Computed values

| Compound | Symmetry | Case | Functional | Remark | Magnetic moment [Bohr magnetons per atom] | experiment |
|---|---|---|---|---|---|---|
| TiRuO4 | Pmn21 | -0.75% uniaxial strain along [001] | PBE | - | 0.03 | - |
| MnCoNi$_{4}$Al$_{4}$ | P4mm | +3% (001) biaxial strain | PBEsol | - | 0.47 | - |
| Mn$_{2}$As | P4/nmm | uniaxially strained by +2.4% along [110], zero transverse strain | PBEsol | - | 1.65 | - |
| cubic Laves phase ZrMn$_{2}$ | - | - | r2SCAN | - | 0.88 | - |
| Cu$_{2}$BiMn$_{3}$O$_{8}$ | P31c | - | PBE+U | - | 0.71 | - |
| YbReMnSb2 | P3m1 | - | PBE | 4f moments left out | 0.47 | - |
| Ba$_{3}$TaTi$_{2}$O$_{9}$ | P4/mmm | - | r2SCAN | - | 0.05 | - |
| Co | Fm-3m | alternating spin-up and spin-down (001) planes | PBEsol | - | 0.00 | Co (close-packed cubic, Fm-3m): saturation moment per atom 1.7 μB |
| MgNi$_{4}$O$_{6}$ | Cmcm | - | r2SCAN | - | 0.55 | - |
| TiTa$_{3}$Co$_{8}$ | P-4m2 | - | r2SCAN | doubtful | 0.91 | - |
| NiSe | P6$_{3}$/mmc | with the lattice vectors of NiS | LAK | - | 0.00 | - |
| VSe2 | P-3m1 | on the lattice of HfSe2 | HSE06 | - | 0.33 | - |
| MnFePtNi | Pmmm | uniaxially strained by -3% along [001] | PBEsol | - | 0.00 | - |
| Mn$_{2}$AlB$_{2}$ MAB phase | - | uniaxially strained by -1.6% along [100] | PBE | - | 0.17 | - |
| Lu$_{6}$Mn$_{15}$Fe$_{8}$ | Fm-3m | - | PBE | - | 0.05 | - |
| EuAuAs$_{2}$ | Cmce | - | PBE+U | - | 0.00 | - |
| Co$_{5}$SbO$_{12}$ | C2/m | - | LDA | - | 0.17 | - |
| VO$_{2}$ | I4/m | pressurized to 15 GPa | LDA | - | 0.33 | - |
| MnCuAl$_{4}$ | I422 | - | optB88-vdW | - | 0.18 | - |
| CrNbO4 | I-4m2 | +1% biaxial strain in the (110) plane, other dimensions held | r2SCAN+rVV10 | - | 0.50 | - |
| ScTiO$_{3}$ | R-3c | with the lattice vectors of ScYO$_{3}$ | PW91 | - | 0.20 | - |
| Mn$_{2}$CoNiAs$_{2}$ | R3m | pressurized to 6 GPa | PBEsol | - | 1.17 | - |
| InGaCuO$_{4}$ | R3m | uniaxially strained by -1% along [0001] | PW91 | - | 0.14 | - |
| NaMn2PbF9 | C2/c | - | r2SCAN | - | 0.62 | - |
| Sr$_{2}$RuNbO$_{6}$ | I4/m | - | r2SCAN | - | 0.10 | - |
| Cr2CoPb | Fm-3m | - | r2SCAN | - | 2.16 | - |
| awaruite (Ni$_{3}$Fe) | - | - | WC | - | 1.19 | saturation moment per atom 1.183 μB (magnetic induction) |
| Ba3LaNiO6 | R-3c | - | PBE+U | - | 0.09 | - |
| Cs$_{2}$Rb$_{3}$Fe$_{3}$O$_{6}$ | I-42d | - | r2SCAN | - | 0.21 | - |
| HfMnGe | P-62m | +1.5% uniaxial strain along [0001] | r2SCAN | - | 0.89 | - |
| TiNb$_{3}$Co$_{4}$ | P4/mmm | +1% (001) biaxial strain | PBE | - | 0.77 | - |
| CoCu$_{2}$Ni | Cm | with the lattice vectors of CoPt$_{2}$Ni | optB88-vdW | - | 0.56 | - |